rhombohedral Na₂LiScH₆ (#146); DFT (r2SCAN); magnetic moment per atom 0.00 μB/atom
B2SO6 (Ibam); r²SCAN+rVV10; lowest optic-mode frequency ω_opt,min 50 cm^-1; maximum phonon frequency ω_max at Γ (with NAC) 1467 cm^-1; total hyperbolic bandwidth 799 cm^-1; wavenumber of the lowest infrared-active vibration 186 cm^-1
rhombohedral K₃AsS₄ (#161); DFT (r2SCAN); computed band-gap energy 2.37 eV
rhombohedral AgAlS₂ (#166); DFT (r2SCAN); atomic volume 19.7 Å³/atom [measured: AgAlS2 (P3m1): volume = 18.14 Å³/atom (diffraction)]
AuZrTe5 (Cmcm); r²SCAN+rVV10; density 6.84 g/cm^3; E_compound − E_competing phases 18 meV/atom; cohesive energy 3.68 eV atom⁻¹; D(E_F) 0.23 per eV per atom
BaIn2Br4 (P21/m); r²SCAN+rVV10; magnetic moment per atom 0.00 μB/atom
tetragonal SrRh₂Bi₂ (#139); DFT (r2SCAN); atomic volume 25.1 Å³/atom
tetragonal KNa₂Au₃H₉ (#139); DFT (r2SCAN); computed band-gap energy 0.81 eV